Simulation summary

We ran DFT-r2SCAN on LaCrOSe$_{2}$ (space group No. 62) (remark: the magnetic order is undecided) and found that its largest atomic magnetic moment is 2.49 Bohr magnetons, its saturation magnetic polarisation J$_{s}$ is 0.36 T and its energy of the lowest non-ferromagnetic order relative to the ferromagnetic state is 1 meV per magnetic atom. When CsAsF6 (space group R-3) is calculated with DFT-HSE06, the computed bandgap is 8.41 eV. We ran DFT-r2SCAN on Rb2MgW2O8 (space group C2/m) and found that its ρ is 4.78 g/cm3 and its atomisation energy per atom is 5.68 eV/atom. We ran DFT-r2SCAN on EuZr$_{4}$S$_{5}$ (space group No. 187) (remark: the magnetic order is undecided) and found that its largest atomic magnetic moment is 6.80 Bohr magnetons, its saturation magnetic polarisation J$_{s}$ is 0.44 T, its spin polarization ratio at the Fermi energy (absolute value) is 59 % and its energy of the lowest non-ferromagnetic order relative to the ferromagnetic state is 0.0 meV per magnetic atom. When NiCr(BO$_{3}$)$_{2}$ (space group No. 148) is calculated with r2SCAN+U, the average volume per atom is 8.7 Å3/atom. We ran DFT-PBE on perovskite LaPdO3 and found that its average volume per atom is 13.3 Å3/atom. In the lab, it shows a volume of 12.86 Å³/atom (diffraction). We ran r2SCAN+D4 on Bi2GeTe4 (space group R-3m) and found that its ρ is 7.24 g/cm3 and its decomposition energy ΔE$_{d}$ (compound minus competing phases) is 14 meV/atom. In the lab, it shows a density of 7.512 g/cm³ (trigonal, calculated from X-ray cell). We ran r2SCAN+D4 on N$_{2}$S$_{5}$O$_{6}$ (space group No. 1) and found that its average volume per atom is 16.5 Å3/atom. We ran DFT-r2SCAN on Cs3N2Br9 (space group Imm2) and found that its heat of formation is -0.87 eV/atom. We ran DFT-HSE06 on Rb$_{2}$Zn$_{3}$SiP$_{4}$ (space group No. 21) and found that its computed direct gap E$_{g}$^dir is 1.41 eV. We ran DFT-r2SCAN on MgAlCrO$_{4}$ spinel (space group No. 74) and found that its net spin moment is 0.00 μB/atom. When UAu$_{2}$Bi$_{6}$ (space group No. 166) is calculated with DFT-r2SCAN, the net spin moment is 0.00 μB/atom. When silver perrhenate (space group No. 88) is calculated with r2SCAN+rVV10, the ρ is 7.36 g/cm3, the decomposition energy ΔE$_{d}$ (compound minus competing phases) is -151 meV/atom and the atomisation energy per atom is 5.19 eV/atom. When it is measured, the density is 7.05 g/cm³ (298 K). We ran r2SCAN+D4 on C$_{2}$H$_{4}$O$_{3}$Se (space group No. 2) and found that its heat of formation is -0.44 eV/atom. When lanthanum gadolinium oxide (space group No. 164) is calculated with DFT-r2SCAN, the net spin moment is 0.00 μB/atom. When TmMg$_{5}$Ir$_{4}$ (space group No. 83) is calculated with DFT-r2SCAN (remark: 4f moments left out), the net spin moment is 0.00 μB/atom. We ran DFT-r2SCAN on LuPaOs$_{2}$ (space group No. 225) (spin-unpolarized) and found that its ρ is 16.66 g/cm3, its atomisation energy per atom is 7.05 eV/atom and its Fermi-level density of states is 0.782 per eV per atom. When MnRuAl (space group No. 156) is calculated with DFT-PBE, the largest atomic magnetic moment is 2.90 Bohr magnetons, the saturation magnetic polarisation J$_{s}$ is 0.05 T, the spin polarization ratio at the Fermi energy (absolute value) is 43 % and the energy of the lowest non-ferromagnetic order relative to the ferromagnetic state is -136 meV per magnetic atom. We ran DFT-r2SCAN on La$_{2}$Pt (space group No. 62) and found that its ρ is 9.04 g/cm3, its decomposition energy ΔE$_{d}$ (compound minus competing phases) is 15 meV/atom, its atomisation energy per atom is 5.41 eV/atom and its Fermi-level density of states is 1.00 per eV per atom. When CsMnCrI$_{6}$ (space group No. 63) is calculated with DFT-r2SCAN, the heat of formation is -0.73 eV/atom. We ran r2SCAN+U on lithium metatitanate (space group No. 12) (spin-unpolarized) and found that its computed direct gap E$_{g}$^dir is 3.71 eV. We ran r2SCAN+rVV10 on cesium cobalt trichloride (space group No. 194) and found that its ρ is 3.79 g/cm3, its decomposition energy ΔE$_{d}$ (compound minus competing phases) is -32 meV/atom and its atomisation energy per atom is 3.60 eV/atom. We ran r2SCAN+rVV10 on NbVO$_{3}$(OH) (space group No. 9) and found that its ρ is 4.97 g/cm3, its decomposition energy ΔE$_{d}$ (compound minus competing phases) is 53 meV/atom and its atomisation energy per atom is 6.04 eV/atom. We ran DFT-HSE06 on orthorhombic zinc silicon nitride and found that its net spin moment is 0.00 μB/atom. We ran DFT-HSE06 on BaTeF$_{6}$ (space group No. 166) and found that its computed direct gap E$_{g}$^dir is 5.18 eV. When Rb2Ba2Sr2W2O11 (space group C2) is calculated with DFT-r2SCAN, the computed direct gap E$_{g}$^dir is 3.55 eV. When potassium tetrachloroplatinate (space group No. 123) is calculated with DFT-r2SCAN, the average volume per atom is 29.1 Å3/atom. Experimentally, it has a volume of 29.23 Å³/atom (diffraction). We ran DFT-PBE on CeZn$_{2}$ (space group No. 74) and found that its net spin moment is 0.32 μB/atom. When N$_{2}$S$_{5}$F$_{2}$ (space group No. 1) is calculated with r2SCAN+rVV10, the average volume per atom is 18.8 Å3/atom. We ran DFT-PBE on FeCrVO$_{7}$ (space group No. 6) and found that its heat of formation is -1.79 eV/atom. We ran DFT-r2SCAN on rock-salt tantalum nitride and found that its heat of formation is -0.96 eV/atom. Experimentally, TaN (phase not stated) has a formation enthalpy of -58.2 kcal/mol, or -1.26 eV/atom (298 K). When cubic perovskite cesium zinc trifluoride (compare: structure) is calculated with LDA against the same structure, the total energy in the local density approximation minus that of the lower structure in the attempt's report is 22 meV/atom.